Computed values

According to GW (G0W0 from r2SCAN), the point defect Se$_\text{S}$ (site 3 of 4) in MgMo$_{3}$S$_{4}$ (space group P$\bar{1}$, #2) (substituted fraction x = 1/16) has a calculated largest spacing between adjacent energy levels near the Fermi level of 1.678 eV and a calculated energy separation between the highest filled and lowest empty states of 1.678 eV.
At the r2SCAN level, CoPd$_{4}$Al$_{5}$ (space group P4/mmm, #123) shows a frequency of the lowest Γ-point optical mode (negative values denote imaginary frequencies) of 68.10 1/cm.
At the PBEsol level, the neutral point defect V$_\text{Cl}$ in a sheet of Cu$_{2}$MoCl$_{6}$ (supercell size: 36 atoms) (remark: doubtful) shows an E$_{vac}$ − E$_{F}$ of 5.5 eV.
According to PBEsol, the point defect Ni$_\text{Sn}$ in cobalt distannide (space group I4/mcm, #140) (25% Ni doping) has a density of states within about 0.4 eV of the Fermi energy of 0.790 states/eV per atom.
At the PET-OMat-S (machine-learned potential) level, the neutral point defect Sn$_\text{Pd}$ (site 2 of 3) in Ca$_{2}$Pd$_{4}$Ga$_{3}$Sn (space group P$\bar{4}$m2, #115) (supercell size: 30 atoms, reference: pure elements) shows a defect formation enthalpy ΔH$_{f}$ of 1.2 eV.
According to r2SCAN, the (110) VPd$_{2}$Au$_{2}$ surface (space group I4/mmm, #139) (thickness t = 5.9 Å) has a surface energy of 1.6 J m-2.
According to r2SCAN, the (010) PbCdSn$_{2}$Te$_{4}$ surface (space group C2/m, #12) (thickness t = 6.6 Å) has an ionization energy of 4.5 eV.
According to PBEsol+D3, the (110) Al$_{2}$GeTe surface (space group I$\bar{4}$2d, #122) (thickness t = 14.8 Å) has an electron affinity of 4.4 eV.
At the MACE-MPA-0 (machine-learned potential) level, the neutral point defect V$_\text{Ag}$ in AgCu$_{4}$In (space group F$\bar{4}$3m, #216) (supercell size: 24 atoms, reference: pure elements) shows a defect formation enthalpy ΔH$_{f}$ of 0.8 eV.
At the r2SCAN+D3(BJ) level, the neutral point defect V$_\text{In}$ (site 2 of 4) in In$_{4}$Ga$_{2}$Se$_{5}$S (space group P3m1, #156) (supercell size: 36 atoms) shows a calculated largest spacing between adjacent energy levels near the Fermi level of 0.728 eV and a calculated energy separation between the highest filled and lowest empty states of 0.000 eV.
According to r2SCAN, the (10$\bar{1}$0) magnesium carbodiimide surface (space group R$\bar{3}$m, #166) (thickness t = 5.6 Å) (remark: doubtful: the cells may differ in a second way, such as a distortion that only some of them made, so their differences needn't come from the stated change) has an ionization energy of 5.4 eV.
At the DD-r2SCANH level, tin(IV) sulfide (space group R$\bar{3}$m, #166) shows a calculated largest spacing between adjacent energy levels near the Fermi level of 2.554 eV and a calculated energy separation between the highest filled and lowest empty states of 2.554 eV. In the lab, SnS2 (P-3m1) shows a band gap of 2.28 eV (single crystal, XPS and inverse photoemission).
At the r2SCAN level, the (100) YFe$_{2}$BSi surface (space group I4mm, #107) (thickness t = 3.7 Å) shows a total magnetic moment per atom of 0.9 μB/atom.
According to r2SCAN+rVV10, the (010) CaMnF$_{6}$ surface (space group C2/m, #12) (thickness t = 8.6 Å) has an electron affinity of 6.2 eV.
At the BLYP level, the (100) PbFCl-type BaFI surface (thickness t = 4.6 Å) shows a calculated band-gap energy of 4.0 eV.
According to r2SCAN, the point defect F$_\text{C}$ in Ta$_{3}$Al$_{2}$C (space group P4$_{1}$32, #213) (substituted fraction x = 1/4) has a ΔE$_{sub}$ of 0.5 eV.